Computed values

Compound  Symmetry  System  Functional  Result  experimental value
monoclinic Zn2Ge2SbP3  C2  -  r2SCAN  electronic permittivity by r2SCAN 12.42  -
Zr8O3N  C2/m  -  r2SCAN  bulk modulus 171 GPa  -
Ce5Si3  I4/mcm  -  r2SCAN  density 6.52 g/cm³; energy above competing phases -23 meV/atom; cohesive energy 4.87 eV/atom; states at Fermi level 1.16 per eV per atom  density = 6.079 g/cm³ (X-ray)
trigonal Ga2Al4O9  P-3c1  -  an optimally tuned hybrid (PBE-based, with a spin-orbit correction)  theoretical excess of the least direct gap over the band gap, by the optimally tuned hybrid 0.04 eV  -
triclinic Gd8MnAl7O24  P-1  -  HSE06  density 7.45 g/cm³; energy above competing phases 13 meV/atom  -
Sb4Te3Se3  Cm  -  the study of doping limits (r²SCAN+rVV10, against HSE06's band edges)  n-type doping limit below the conduction-band bottom 0.09 eV; p-type doping limit above the valence-band top -0.46 eV  -
KZnP  P63/mmc  -  r2SCAN  theoretical least direct gap 1.35 eV  -
tetragonal Sc4Mn4Si7(110) surface  I4/mmm  -  r2SCAN  surface energy 1.94 J/m²  -
trigonal TiNbAlC  P-3m1  -  r2SCAN  formation energy -0.70 eV per atom  -
hexagonal Ba3Se2O9  P6_3/mmc  -  r2SCAN  density 5.99 g/cm³; energy above competing phases 102 meV/atom; cohesive energy 4.50 eV/atom  -
orthorhombic Nb2PdSn  Immm  -  r2SCAN  elongation of the equilibrium shape 1.07; flatness of the equilibrium shape 1.04; mean surface energy of the equilibrium shape 1.70 J/m²; formation energy of a 5 nm particle -0.070 eV per atom; sphericity of the equilibrium shape 0.91  -
hexagonal CuAuAl2O4  P-6m2  -  r2SCAN  electronic permittivity by r2SCAN 6.51  -
hexagonal Zr4AlN2(0001) surface  P6_3/mmc  slab: large  r2SCAN  adsorption energy of O by r2SCAN -3.642 eV  -
hexagonal BaPt3Cu2  P6/mmm  -  LDA  bulk modulus 161 GPa  -
tetragonal CrGeSbO6  P4_2nm  -  r²SCAN+U  density 6.15 g/cm³; energy above competing phases -1 meV/atom  -
orthorhombic AlGeP  Imm2  -  r²SCAN+rVV10  volume 21.3 Å³ per atom  -
spinel ZnGa2O4  Fd-3m  -  r²SCAN+rVV10  electrons' distance to the next band at their edge 3.58 eV; holes' least distance to the next band, among the states near their edge 0.00 eV; hole mass in the lightest direction 2.05 mₑ; hole mass in the heaviest direction 2.05 mₑ; distance from the holes' edge to the other spin's 0.00 eV; holes' distance to the next band at their edge 0.38 eV  -
orthorhombic Sc3AgN(130) surface  Imma  -  r2SCAN  work function 3.04 eV  -
tetragonal Y2O2Te  I4/mmm  neutral O vacancy  r2SCAN  change of the net moment by a vacancy 0.00 μB  -
orthorhombic BaHf4N6  Cmcm  -  HSE06  theoretical band gap 1.21 eV  -
RuIrO4  Cmmm  -  r2SCAN  elongation of the equilibrium shape 1; flatness of the equilibrium shape 1.039; share of the equilibrium shape on its main form of face 50 %; mean surface energy of the equilibrium shape 1.72 J/m²; formation energy of a 5 nm particle -0.932 eV per atom; sphericity of the equilibrium shape 0.91  -
tetragonal CaPt4Ga2  P4_2/mnm  neutral Ga vacancy  PBEsol  change of the net moment by a vacancy 0.00 μB  -
orthorhombic BaV2O6  C222  -  HSEsol  formation energy -2.75 eV per atom  formation enthalpy = -2280 kJ/mol (298 K, thermochemical tables)
triclinic Li4Ti11O24  P1  -  r2SCAN  formation energy -3.15 eV per atom  -